[PBEsol] Ga6Ir4Y (space group I-42m), (001) surface plane, 9.2 Å film: density of states within about 0.2 eV of the Fermi level = 0.524 states/eV per atom
[PET-MAD-S 1.6 (machine-learned potential)] Mg5STe4 (space group Imm2): formation energy = -1.2 eV/atom
[r2SCAN+SOC] Au3Cu5 (space group Cmmm), neutral Cu-on-Au antisite (next to 4 Au and 8 Cu), 32-atom cell, Cu-rich (remark: doubtful: it includes the strain energy of another functional's geometry): formation energy = 0.0 eV
[r2SCAN] Li2BaGeO4 (space group I-42m), (100) surface, 10.8 Å film: surface energy = 0.9 J/m2
[HSE06] AlMn4Ge (space group Pmc21): density of states within about 0.4 eV of the Fermi level = 0.392 states/eV per atom, spin polarisation near the Fermi level = -35.44 %, largest spin moment on one atom = 3.876 μB
[SevenNet-l3i5 (machine-learned potential)] Ru2TaHf (space group Fm-3m): volume = 17 Å³/atom
[PBEsol] TaSrNO2 (space group I4cm), La_{Sr}, 1 in 8: calculated widest gap near the Fermi level = 1.011 eV, calculated gap between filled and empty levels = 0.000 eV [experiment: undoped TaSrNO2 (perovskite, I4/mcm): optical gap = 2.1 eV (powder, 298 K, diffuse reflectance onset)]
[revTPSS] MoTe2 (space group P-6m2), sheet, 4 layers: calculated band gap = 1.1 eV [experiment: MoTe2 (P63/mmc): optical gap = 1.15 eV (film, 2 layers, 2 K, photoluminescence)]
[PBEsol+D3(BJ)] K2GeF6 (space group Fm-3m), (111) surface, 14.2 Å film: electron affinity = 1.7 eV
[HSE06] Au4Pd3 (space group Immm), (010) surface plane, 5.9 Å film: density of states within about 0.2 eV of the Fermi level = 0.327 states/eV per atom
[r2SCAN] Pd2Sc2Ge3 (space group Cmcm), (110) surface plane, 7.8 Å film: surface energy = 1.4 J/m2
[r2SCAN] Co6NbTi (space group P-6m2), neutral V_{Co} (site 1 of 2), 24-atom cell: spin polarisation near the Fermi level = -65.50 %, net spin moment of the cell = 12.94 μB, largest spin moment on one atom = 1.208 μB
[MVS] Rb2SrCaAs2 (space group P-4m2), neutral Rb-on-Sr antisite, 24-atom cell: net spin moment of the cell = 0.999 μB, largest spin moment on one atom = 0.100 μB
[PBEsol] NbAlO4 (space group F-43m), neutral Al_{Nb}, 24-atom cell: net spin moment of the cell = 2 μB, largest spin moment on one atom = 0.366 μB
[PBEsol] La3In2Ga2 (space group C2/m), (010) surface, 8.3 Å film: density of states within about 0.2 eV of the Fermi level = 0.945 states/eV per atom
[SevenNet-l3i5 (machine-learned potential)] ScY4Se4 (space group I4/m): volume = 25 Å³/atom
[r2SCAN] Ta2Sr3O7 (space group I4/mmm), Bi_{Ta}, 1 in 4: density of states within about 0.4 eV of the Fermi level = 0.278 states/eV per atom
[r2SCAN0] LiTaO3 (space group P-1), S substituting for O (site 2 of 3), 1 in 18: calculated widest gap near the Fermi level = 5.775 eV, calculated gap between filled and empty levels = 5.775 eV [experiment: undoped LiTaO3 (R3c): band gap = 4.53 eV (powder, diffuse reflectance)]
[optPBE-vdW] Y3PdAg2 (space group P-3m1), Pt substituting for Pd, 1 in 6 (remark: doubtful: it includes the strain energy of another functional's geometry): substitution energy = -0.9 eV
[mBEEF] NbHf2C3 (space group I4/mmm), neutral Nb_{Hf}, 30-atom cell, from the pure elements (remark: doubtful: it includes the strain energy of another functional's geometry): formation energy = 1.0 eV
[LDA] PuRu (space group Pm-3m), (110) surface, 4.7 Å film (remark: doubtful): magnetic moment = 2.2 μB/atom
[PBEsol] Al5GaAs3Sb3 (space group Pmm2), Si_{Sb} (site 1 of 3), 1 in 6: calculated widest gap near the Fermi level = 0.532 eV, calculated gap between filled and empty levels = 0.000 eV
[TM] BiLaTe (space group P4/nmm), Se_{Te}, 1 in 8: calculated gap between filled and empty levels = 0.000 eV
[r2SCAN] AlGa2Ca4 (space group R-3m), (10-11) surface plane, 13.1 Å film: mean distance to the nearest neighbour = 3.072 Å, distance between the film's outermost nuclei = 12.14 Å, shortest distance between two atoms = 2.955 Å